With HSE06 hybrid DFT, we obtain for Ge₂PtS₂Te (space group P3m1) a formation energy of -0.03 eV per atom.

With PET-OMat-S (machine-learned potential), we obtain for Pt2NiCuAl2 (space group R3m) a bulk modulus of 133 GPa.

With HSE06 hybrid DFT, we obtain for Al₅InSbAs₅ (space group Cm) a hole mass (harmonic mean over directions) of 0.248 m_e, a highest zone-centre vibration of the computed cell of 386.8 cm⁻¹ and an energy of mixing from In6SbAs5 and Al6SbAs5 in the Cm structure of 8.341 meV/atom.

With r²SCAN+SOC, we obtain for MgPtSi (space group F-43m) a volume of 17.3 Å³ per atom.

Calculations on TiIrZnAl (space group F-43m) with rSCAN (remark: doubtful: it includes the strain energy of another functional's geometry) yield a formation energy of -0.72 eV per atom.

Calculations on LiZnSbO₄ (space group I-4) with r2SCAN meta-GGA yield a computed smallest direct gap of 2.552 eV.

With r2SCAN meta-GGA, we obtain for VWGe₂Si₂ (space group C2/m) (same cell size and shape as TaWGe₂Si₂) a density of states within about 0.2 eV of the Fermi level of 0.358 states/eV per atom, a Drude plasma energy (mean over directions) of 3.652 eV and a resistivity times mean free path, ρλ (mean over directions) of 17.38 10⁻¹⁶ Ω m².

Calculations on Ruddlesden-Popper Sr₂TiO₄ (space group I4/mmm) with r²SCAN+D3(BJ)-ATM yield a volume of 13.5 Å³ per atom. When it is measured, the volume is 13.58 Å³/atom (diffraction).

With HSE06 hybrid DFT, we obtain for Ti₂N (space group P-3m1) (under +1.2% shear between [11-20] and [1-100]) a lowest optical phonon at the zone centre (negative if imaginary) of 202.4 cm⁻¹.

With WC, we obtain for AgTl2AlF6 (space group Fm-3m) a computed band gap of 2.86 eV.

With HSE06 hybrid DFT, we obtain for Mg₂AlNbO₆ (space group Fm-3m) a volume of 10.7 Å³ per atom.

With PET-MAD-S 1.6 (machine-learned potential), we obtain for Mg₄ZnO₅ (space group I4/m) a shear modulus (Hill average) of 121.4 GPa, a Young's modulus (Hill average) of 291.6 GPa, an elastic constant C11 of 303.0 GPa, an elastic constant C12 of 81.79 GPa, an elastic constant C13 of 99.03 GPa and an elastic constant C33 of 296.9 GPa.